With r²SCAN, we obtain for V<sub>2</sub>HfLi<sub>2</sub>O<sub>5</sub> (C2/c) a total magnetic moment per atom of 0.0 μB/atom.

When PtLi (P-6m2) is measured, the volume is 13.62 Å³/atom (diffraction). With GGA-PBE, we obtain for PtLi (Fd-3m) an atomic volume of 14 Å³ per atom.

Calculations on huntite-type neodymium ferroborate with a test of r²SCAN+U's magnetic order (no splitting calculated) yield a HSE06-calculated average altermagnetic (AM) splitting of opposite-spin bands of 0.000 eV.

With r²SCAN, we obtain for MgCuF<sub>4</sub> (P2<sub>1</sub>/c) (remark: the magnetic order is undecided) a site magnetic moment (max.) of 0.78 Bohr magnetons, a J<sub>s</sub> of 0.18 T and a ferromagnetic stabilization energy relative to the lowest competing magnetic order of 0.0 meV per magnetic atom.

With r²SCAN, we obtain for ScRe4Al8 (I4/mmm) an atomic volume of 16 Å³ per atom.

Calculations on PdAg<sub>2</sub>Cl<sub>6</sub> (P312) with r²SCAN yield a computed energy band gap of 0.1 eV.

Experiment gives NaHSe (phase not stated) a formation enthalpy of -27.8 kcal/mol (298 K). Calculations on sodium hydrogen selenide (NaHSe) (Cc) with r²SCAN yield a formation energy of -0.7 eV/atom.

With optB86b-vdW, we obtain for diphosphorus triselenide (P<sub>2</sub>Se<sub>3</sub>) (C2) an atomic volume of 25 Å³ per atom.

With PBEsol+DMFT at 600 K, we obtain for TcMnI<sub>6</sub> (P312) (double counting: following, kelvin: 600) a relative spectral weight of the magnetic ions at the poorer edge of that gap of 25 %.

With PBE force theorem, Monte Carlo, we obtain for Mn<sub>2</sub>CuSe<sub>4</sub> (Fd-3m) (transition: Curie) a Curie temperature from the magnetic force theorem of 202 K.

Measurements on V2NaO5 (α', Pmn21) find a density of 3.42 g/cm³ (directly measured density). Calculations on alpha′-V<sub>2</sub>NaO<sub>5</sub> with r²SCAN yield a theoretical density of 3.51 g/cm3, an E<sub>compound</sub> − E<sub>competing</sub> phases of -21 meV per atom and an E<sub>coh</sub> per atom of 5.65 eV/atom.

With HSE, we obtain for VSr<sub>2</sub>SeS<sub>4</sub> (P-1) a computed energy band gap of 2.0 eV.

With r²SCAN+U, we obtain for FeCoF<sub>6</sub> (C2/m) a theoretical density of 3.65 g/cm3 and an E<sub>compound</sub> − E<sub>competing</sub> phases of 8 meV per atom.

With r²SCAN, we obtain for MoRbF<sub>4</sub> (Cmc2<sub>1</sub>) a theoretical density of 4.05 g/cm3, an E<sub>compound</sub> − E<sub>competing</sub> phases of 20 meV per atom and an E<sub>coh</sub> per atom of 4.43 eV/atom.

With r²SCAN, we obtain for Pb2VO4 (I4/mmm) (remark: the magnetic order is undecided) a site magnetic moment (max.) of 0.76 Bohr magnetons and a J<sub>s</sub> of 0.00 T.

With r²SCAN+rVV10, we obtain for MnKP (P4/nmm) a computed minimum direct band gap of 1.39 eV.

With GGA-PBE, we obtain for Na2ZrCl6 (Pnnm) a bulk modulus of 10 GPa.

Measurements on KGdTe4 (P4/nbm) find a volume of 33.85 Å³/atom (diffraction). Calculations on KGdTe4 (P4/nbm) with r²SCAN yield an atomic volume of 35 Å³ per atom.

Calculations on CsFe<sub>2</sub>P<sub>2</sub>O<sub>8</sub> (I-4) with r²SCAN yield a total magnetic moment per atom of 0.0 μB/atom.

With r²SCAN+U, we obtain for Co<sub>3</sub>Na<sub>4</sub>F<sub>12</sub> (P-1) a computed minimum direct band gap of 2.27 eV.

Calculations on MnFeO2 (C2/m) with r²SCAN+U yield an atomic volume of 11 Å³ per atom.

With r²SCAN+U+rVV10, we obtain for Fe<sub>2</sub>OBr<sub>4</sub> (C2/m) a theoretical density of 3.51 g/cm3.

Calculations on HgCs<sub>2</sub>As<sub>2</sub> (Pbcn) with HSEsol yield a total magnetic moment per atom of 0.0 μB/atom.

With r²SCAN, we obtain for Rh<sub>2</sub>ZnSe<sub>4</sub> (Fd-3m) a total magnetic moment per atom of 0.0 μB/atom.